DFT results

[DFT (PBEsol)] (0001)-oriented HoH3O3 surface (P6_3/m), 3.5 Å film: max. atomic spin moment ms = 3.885 Bohr magnetons
[r2SCAN meta-GGA] Gd2Au2Sn (P4/mbm): mean atomic volume = 24.0 Å³ per atom
[DD-PBE0] BaHgSe2 (Pmc2_1), cadmium substituting for mercury (CdHg) (3-fold site), 6.25% Cd: theoretical widest band gap in the vicinity of the Fermi level = 1.732 eV, theoretical electronic gap between occupied and empty levels = 1.732 eV; vs measured: undoped BaHgSe2 (Pmc21): band gap = 1.56 eV (optical diffuse reflectance spectroscopy)
[rev-vdW-DF2] Nb2Mo2S7Se (P3m1), Br substituting for S (site 1 of 7), 1 in 21: electronic DOS in a window of about ±0.4 eV centered on the Fermi energy = 0.350 states/eV per atom
[DFT (PBEsol)] TiAuAl (F-43m), lead substituting for aluminum (PbAl), 1 in 8: substitutional energy = 1.43 eV
[MACE-MPA-0 (machine-learned potential)] (0001)-oriented Ag3Zn3In surface (P6_3/m), 4.6 Å film: specific surface energy = 0.56 J/m²
[DFT (PBEsol)] TiTa5Al2C4 (P3m1), gallium substituting for aluminum (GaAl) (next to 6 Al and 6 Ta), 1 in 8: substitutional energy = 0.02 eV
[r2SCAN meta-GGA] TaSiGe (P3_112): mean atomic volume = 15.2 Å³ per atom
[MACE-MPA-0 (machine-learned potential)] Ba8Au2P (C2/m): mean atomic volume = 49.9 Å³ per atom
[HISS] (100)-oriented NbCuAl surface (I4mm), 8.6 Å film (remark: doubtful: it includes the strain energy of another functional's geometry): specific surface energy = 2.37 J/m²
[r2SCAN+D4] Lu4S5O3 (Cm): hole effective mass mh* harmonically averaged over directions = 1.102 m₀, frequency of the highest optical mode at Γ in the computed cell = 742.6 1/cm
[r2SCAN+rVV10] Cu2CdSiS4 (Pmn2_1), hafnium substituting for copper (HfCu), 1 in 8: theoretical widest band gap in the vicinity of the Fermi level = 0.636 eV, theoretical electronic gap between occupied and empty levels = 0.308 eV; vs measured: undoped Cu2CdSiS4 (Pmn21): optical gap = 2.52 eV (at an unstated temperature, by diffuse reflectance spectroscopy)